Crystal  Space group  observed  Functional  V/N [Å³ per atom]
PbSeO3  Pnma  PbSeO3 (P21/m): volume 16.00 Å³/atom (diffraction)  DFT-PBE  17.3
Pt4Sn  Cmmm  -  DFT-PBE  16.5